Co3InN in Pm-3m, no spin by LDA (remark: doubtful: it includes the strain energy of another functional's geometry) => energy difference ΔE relative to the calculation started from ferromagnetic (FM) order 14.10 meV per Co atom
GeSi3 in R3 by r2SCAN+rVV10 (remark: doubtful: it includes the strain energy of another functional's geometry) => ΔH<sub>f</sub> 0.03 eV/atom
CoSnH<sub>3</sub> in Cmcm, -1.5% uniaxial strain along [001] by LDA => DOS within ~0.2 eV of E<sub>F</sub> 0.330 states/eV per atom, E<sub>strain</sub> 0.657 meV/atom, uniaxial tensile stress (negative in compression) -1.514 GPa
Cu3PS4 in Pm, +1.6% biaxial strain in the (001) plane, other dimensions held by r2SCAN => calculated electronic band gap 0.00 eV
Al2AsSb in P3m1 by PBE (remark: without LO-TO splitting) => highest optical phonon frequency at Γ 345 cm-1
WReS3Se, sheet, -1.5% uniaxial strain in its plane, at right angles to a shortest lattice vector by rev-vdW-DF2 (remark: doubtful) => vacuum work function 4.53 eV
Al3P2As in P3m1 by GW (G₀W₀@LDA) => calculated electronic band gap 1.86 eV
InGa2AlO6 in Cm, +2% uniaxial strain along [001] by MACE-MPA-0 (machine-learned potential) => average volume per atom 11.5 Å3/atom
PbSiN2 in P3m1, +1% biaxial strain in the (0001) plane by PBE+D3(BJ) => lattice strain perpendicular to the (0001) planes -0.166 %
Cr<sub>3</sub>CoS<sub>4</sub>Br<sub>4</sub>, freestanding sheet by PBEsol => largest local magnetic moment (spin contribution) 2.652 μB
chalcopyrite MgSiN2 in I-42d, +1% uniaxial strain along [110] by PET-OMAD-S+D3(BJ) (machine-learned potential) => wavenumber of the lowest-lying optical phonon at the Brillouin zone centre (negative if imaginary) 286.1 cm-1
NaYIr<sub>5</sub>Cu<sub>5</sub> in Cmm2 by PET-MAD-S 1.6 (machine-learned potential) => incompressibility 156 GPa
Mn<sub>3</sub>CoSi<sub>4</sub> in R3, -3% uniaxial strain along [0001] by PBE => mean strain normal to the load axis 0.731 %
W<sub>2</sub>Se<sub>3</sub>Te, freestanding sheet by PBE => electron effective mass m* 0.42 mₑ
2H-silicon carbide by LDA => Debye temperature from elastic wave velocities 1175 K [experiment: SiC (phase not stated): Debye temperature = 1200 K (298 K)]
YCuAl in P-62m by PET-OMat-S (machine-learned potential) => ΔH<sub>f</sub> -0.46 eV/atom
L21 MnFe<sub>2</sub>Al by PET-OMat-S (machine-learned potential) (remark: not the ground state) => average volume per atom 11.5 Å3/atom
Co<sub>15</sub>Al<sub>4</sub> in P4/mmm, -2% biaxial strain in the (001) plane by MEAM (force field) => average volume per atom 11.8 Å3/atom
W<sub>3</sub>MoS<sub>8</sub> in P-6m2 by CHGNet 0.3.0+D3(BJ) (machine-learned potential) => average volume per atom 17.7 Å3/atom
Ga4Al3SbAs6 in R3m, at 1.5 GPa by PBEsol (remark: doubtful: the gap is so narrow that the bands may be crossed or inverted) => calculated electronic band gap 0.09 eV
CuAlC<sub>2</sub>O<sub>6</sub> in R-3, +1.5% biaxial strain in the (0001) plane by MACE-MPA-0 (machine-learned potential) => average volume per atom 9.9 Å3/atom
Zr<sub>3</sub>SiO<sub>8</sub> in P-43m, on the lattice of Zr3TiO8 by PBE0 => calculated electronic band gap 6.31 eV
α-sodium aluminate, +2.4% biaxial strain in the (0001) plane, other dimensions held by HSE06@PBE => calculated electronic band gap 5.93 eV
Ce<sub>2</sub>ZrO<sub>6</sub> in P-3m1 by PBEsol0 => calculated electronic band gap 4.20 eV
HZO in Pmmn by PBE => ΔH<sub>f</sub> -3.40 eV/atom
BaPbZr<sub>2</sub>O<sub>6</sub> in Pmm2, +1.6% uniaxial strain along [001] by PBE0@PBE => calculated lowest direct bandgap 5.717 eV
Sr<sub>2</sub>TiNbO<sub>6</sub> in P4/mmm by PBEsol => average volume per atom 12.4 Å3/atom
CrMn<sub>3</sub>O<sub>6</sub> in R3 by PBE => ΔH<sub>f</sub> -1.65 eV/atom
Sn2Ge3SiN8 in Pm, -1% biaxial strain in the (001) plane by PBE => longest Sn bond length in the first coordination shell 2.109 Å, lattice strain perpendicular to the (001) planes 0.651 %
tantalum digermanide in I4/mmm by PBEsol => average volume per atom 15.9 Å3/atom [experiment: TaGe2 (P6222): volume = 15.79 Å³/atom (diffraction)]
rutile HfO2 in P42/mnm by r2SCAN => average volume per atom 12.4 Å3/atom [experiment: HfO2 (P21/c): volume = 11.53 Å³/atom (diffraction)]
Fe3NiAsP in Pmc21 by PBE => ΔH<sub>f</sub> -0.29 eV/atom